Calculated properties

Q: What does SevenNet-0 (machine-learned potential) give for PuS (#194) (NiAs-type starting geometry) (remark: doubtful: it relaxed to a cell whose proportions differ from the given one's by over 8%)?
A: The mean atomic volume is 22.5 Å^3/atom.
As measured, PuS (Fm-3m) has a volume of 21.21 Å³/atom (diffraction).

Q: What does PBEsol give for CaCoRuGe2 (I-4m2) (+0.8% uniaxial strain along [001])?
A: The mean atomic volume is 16.9 Å^3/atom.

Q: What does PET-OMAD-S (machine-learned potential) give for alpha-cristobalite GeO2 (P41212) (+3.6% shear strain between [100] and [001])?
A: The strain energy per atom is 2.591 meV/atom and the shear component of the stress tensor is 1.548 GPa.

Q: What does PBEsol give for Zr5S4 (#87) (+1.5% isotropic strain within the (001) plane)?
A: The density of electronic states g(E) within roughly 0.2 eV on either side of the Fermi level is 0.735 states/eV per atom, the strain energy per atom is 4.301 meV/atom and the half-trace of the in-plane stress tensor (compression negative) is 2.197 GPa.

Q: What does HSE03 give for Ru2Ta2C3 (C2/m)?
A: The calculated Eg is 0.00 eV.

Q: What does HSE06+D3(BJ) give for C18H12CuS12 (#2) (+0.75% isotropic strain within the (010) plane)?
A: The density of electronic states g(E) within roughly 0.4 eV on either side of the Fermi level is 0.109 states/eV per atom, the strain energy per atom is 0.153 meV/atom and the half-trace of the in-plane stress tensor (compression negative) is 0.249 GPa.

Q: What does PBEsol give for HfSnO4 (#129)?
A: The formation energy is -2.57 eV per atom.

Q: What does SevenNet-0 (machine-learned potential) give for Ta4V5 (#164)?
A: The wavenumber of the lowest-lying optical phonon at the Brillouin zone centre (negative if imaginary) is 66.94 cm⁻¹.

Q: What does HSE06 give for NaBaCdSb (#216)?
A: The bulk modulus B0 is 25 GPa.

Task: estimate the optB88-vdW result for NaYSSe (#160).
Answer: orientationally averaged effective hole mass (harmonic average) 0.535 m0

Task: estimate the r2SCAN result for CdGa4Sb4Se (#8).
Answer: formation energy -0.33 eV per atom

Q: What does r2SCAN give for BaSrRhSi (R3m)?
A: The density of electronic states g(E) within roughly 0.2 eV on either side of the Fermi level is 0.901 states/eV per atom.

Task: estimate the HSE06 result for Cd2Zn5Te7 (#160) (biaxially strained by +1% in the (0001) plane, cell otherwise fixed).
Answer: calculated minimum vertical band gap 1.735 eV

Q: What does PBEsol give for ScRhH6 (R-3m)?
A: The density of electronic states g(E) within roughly 0.2 eV on either side of the Fermi level is 0.049 states/eV per atom, the modulus of rigidity (Hill average) is 43.86 GPa, the Hill Young's modulus EH is 113.9 GPa, the elastic stiffness constant C11 is 171.3 GPa, the elastic stiffness constant C12 is 57.11 GPa and the elastic stiffness constant C13 is 60.43 GPa.

Q: What does AM05 give for Ag3In2 (P-3m1)?
A: The formation energy is -0.02 eV per atom.

Task: estimate the HSE06+D3(BJ) result for C4H6S (C2/c).
Answer: formation energy 0.01 eV per atom